Simulation summary

Crystal  Space group  Case  experiment  Method  Remark  Result
Zr2Sn3S10  P-3m1  neutral Sn vacancy (site 1 of 2), 45-atom cell, from the pure elements  -  rVV10  -  defect formation energy 2.82 eV
Rb2LiCrI6  -  (10-10) film, about 14 Å thick (on the ordered crystal's own axes), with Cl for the outermost I  -  SOGGA  -  electron affinity χ 3.84 eV
delafossite ScCuO2  R-3m  (11-20) surface, 4.8 Å film  -  r²SCAN  -  surface energy per unit area 1.31 J m⁻²
SrPd4In  F-43m  -  -  WC  -  density of states N(E) averaged over approximately EF ± 0.4 eV 0.451 states/eV per atom
As6Ga3In4Sb  Cm  substitutional Sn impurity at the As site (site 2 of 6), 1 of 18 replaced  -  r²SCAN  -  unit-cell parameter a 7.351 Å; lattice parameter b 4.240 Å; unit-cell parameter c 24.59 Å; average distance from the dopant site to its 4 nearest neighbors 2.743 Å; volume change per atom 1.083 %
Al3BN2P2  P3m1  -  -  rev-vdW-DF2  -  density of states N(E) averaged over approximately EF ± 0.2 eV 0.048 states/eV per atom
MnRuNiGa  F-43m  -  -  GGA-PBEsol  without LO-TO splitting  highest-frequency Γ mode without LO–TO splitting 236 cm-1
F6LiRbRu  P312  (11-20) face, t_film = 5.3 Å  -  r²SCAN  doubtful: the run may have ended in a false, metastable or unconverged electronic or spin state  maximum local spin moment 1.243 μB
CuInSe3Sr  P21/m  (010) face, t_film = 10.1 Å  -  DFT-LDA  -  valence band maximum below the vacuum level 5.23 eV
KMnSb  P4/nmm  -  ordered moment 4 μB (for Mn, give or take 0.1, at 11 K, by neutron diffraction, on a powder)  r²SCAN  not the ground state  density of states N(E) averaged over approximately EF ± 0.2 eV 0.475 states/eV per atom; spin polarisation of the electronic states near the Fermi level -49.97 %; maximum local spin moment 4.165 μB
AsB6P2Sb3  P3m1  neutral B-on-Sb antisite defect (site 2 of 3), 48-site supercell, all Δμ = 0 relative to the elemental phases  -  SCAN  doubtful: it includes the strain energy of another functional's geometry  defect formation energy 1.30 eV
Al2Se5  C2/m  atomically thin sheet, 4L  -  rVV10  -  electron affinity χ 4.23 eV
MgO5Si2  Cmcm  -  -  r2SCAN+D3(BJ)-ATM  -  electron effective mass 0.45 m_e
AsSi5Y8  I-4  neutral Y vacancy defect (site 1 of 2), 28-site supercell, all Δμ = 0 relative to the elemental phases  -  DFT-LDA  doubtful: it includes the strain energy of another functional's geometry  defect formation energy 3.24 eV
InNiY2  -  slab model of the (110) surface, thickness: approx. 7 Å, indexing: ordered cell, substitution: Ga for outermost In  -  rMS-RPBEl  -  density of states N(E) averaged over approximately EF ± 0.2 eV 0.751 states/eV per atom
At2Cd  R-3m  -  -  rVV10  -  hole effective mass (harmonic mean over directions) 0.644 m_e; Hill-averaged shear modulus GH 8.49 GPa; Young's modulus (Voigt–Reuss–Hill average) 22.33 GPa; single-crystal elastic constant C11 39.16 GPa; single-crystal elastic constant C12 15.81 GPa
Mn2CoSb  F-43m  (110) surface, 4.2 Å film  -  PBEsol+SOC  -  magnetization M 2.13 Bohr magnetons per atom
HfN2Sc  P63/mmc  -  -  AM05  -  density of states N(E) averaged over approximately EF ± 0.4 eV 0.273 states/eV per atom
barium disilicide (BaSi2)  P4332  -  -  DFT-LDA  -  theoretical E_LUMO − E_HOMO 0.123 eV
Al6AsSb5  Cm  substitutional P impurity at the Sb site (site 4 of 5), 1 of 30 replaced  -  vdW-DF-cx  -  theoretical widest gap in the density of states around EF 1.008 eV; theoretical E_LUMO − E_HOMO 1.008 eV
Hf2Ti2Mn3Ir  Pmmm  -  -  r²SCAN  doubtful  average volume per atom 15.0 Å^3/atom
Al5CoPd4  P4/mmm  (101) face, t_film = 11.6 Å  -  r²SCAN  doubtful  surface energy per unit area 2.02 J m⁻²
BaPd2Pt  C2/m  neutral N in an interstitial position, 36 atoms per supercell  -  GGA-PBEsol  -  density of states N(E) averaged over approximately EF ± 0.4 eV 0.610 states/eV per atom
AlCoFe4  -  slab model of the (110) surface, with a thickness of about 8 Å  -  r²SCAN  -  work function Φ 4.81 eV
zinc-blende cadmium sulfide  -  substitutional Pt impurity at the Cd site, 1 of 16 replaced  -  TASK  -  total spin moment ms of the cell 2 μB; maximum local spin moment 1.002 μB
AsSc2  P4/nmm  (001) face, t_film = 7.4 Å  -  r2SCAN+D3(BJ)-ATM  -  surface energy per unit area 1.32 J m⁻²
TiV4Cr  C2/m  (010) surface, 6.2 Å film  -  r²SCAN  -  average nearest-neighbor distance 2.460 Å; separation of the film's two opposite outermost atomic planes 4.113 Å; shortest interatomic distance 2.391 Å
TaIrSi  P21/m  Bi substituting for Si (next to 5 Ir and 4 Ta), 1 in 12  -  OFR2  doubtful: it includes the strain energy of another functional's geometry  substitutional energy 4.44 eV
AsCd4ISe2  I-42m  substitutional Cl impurity at the Se site, 1 of 8 replaced  -  DFT-LDA  doubtful: it includes the strain energy of another functional's geometry  substitutional energy 0.26 eV
C2N3Ti2W3  P3m1  -  -  GGA-PBEsol  -  unit-cell parameter a 2.886 Å; unit-cell parameter c 13.91 Å
ordered W0.5Mo0.5S2  Cmm2  atomically thin sheet, 1 monolayer  -  BEEF-vdW  -  electron affinity χ 4.41 eV
Ba3Sn2Zn2  C2/m  neutral Zn vacancy defect, 28 atoms per supercell  -  r²SCAN  -  average nearest-neighbor outward relaxation at the defect site 0.267 Å; maximum atomic displacement in the host lattice 0.388 Å